Computed values

- CdSc2S4 in P-42m: DFT (PBEsol) calculated lowest direct band-gap energy E_dir 2.393 eV; vs experimental value: CdSc2S4 (spinel, Fd-3m): optical gap = 2.3 eV (optical absorption)
- Th3P4 in R-3m: DFT (PBEsol) density ρ 8.045 g/cm³, average nearest-neighbour interatomic distance 2.825 Å, unit cell dimension a 4.650 Å, unit-cell parameter c 27.12 Å, average distance from the P site to the atoms in its nearest-neighbour shell 2.835 Å; vs experimental value: Th3P4 (cubic, I-43d): density = 8.44 g/cm³ (298 K)
- MgAgS2O6 in C2/m: DFT (r2SCAN) mean bond length at the S site for 3-fold coordination 1.498 Å
- sphalerite (ZnS): BLYP+D3(BJ) V/N 20 Å^3/atom; vs experimental value: volume = 19.09 Å³/atom (diffraction)
- Hf2TiS6 in P-3m1: rVV10 minimum optical phonon frequency ω_min at the Γ point (imaginary modes negative) -81.86 cm^-1
- V3GaO6 in R3, constrained to the ScV3O6 lattice: DFT (r2SCAN) (remark: without LO-TO splitting) top zone-centre optical mode 599 cm^-1
- stannite Cu2HgSiTe4: DFT (PBEsol) K_0 56 GPa
- CrFeCoGa in F-43m, constrained to the CrFeCoSi lattice: DFT (PBEsol) (remark: doubtful) electronic DOS in a window of about ±0.2 eV centered on the Fermi energy 0.456 states/eV per atom, Fermi velocity averaged over the Fermi surface 1.989 10⁵ m/s, spin polarization around the Fermi energy 6.63 %, highest spin magnetic moment among all atomic sites 2.296 μB
- CaSeO4 in I-4: MACE-MPA-0 (machine-learned potential) (remark: doubtful: it relaxed to a cell whose proportions differ from the given one's by over 8%) G_H 2.74 GPa, aggregate Young's modulus Y (VRH) 7.62 GPa, C11 17.10 GPa, C12 5.60 GPa, C13 10.59 GPa, C33 20.74 GPa
- AuAgF6 in R-3: DFT (r2SCAN) (remark: doubtful: two programs disagree under PBEsol) average nearest-neighbour interatomic distance 1.989 Å
- WCo2Cu in I4/mmm, constrained to the WRh2Cu lattice: DFT (PBEsol) electronic DOS in a window of about ±0.2 eV centered on the Fermi energy 0.712 states/eV per atom, Fermi velocity averaged over the Fermi surface 3.214 10⁵ m/s, highest spin magnetic moment among all atomic sites 0.000 μB
- CsInBr2 in R-3m, +0.75% biaxial strain in the (0001) plane: DFT (PBEsol) (remark: without LO-TO splitting) top zone-centre optical mode 87 cm^-1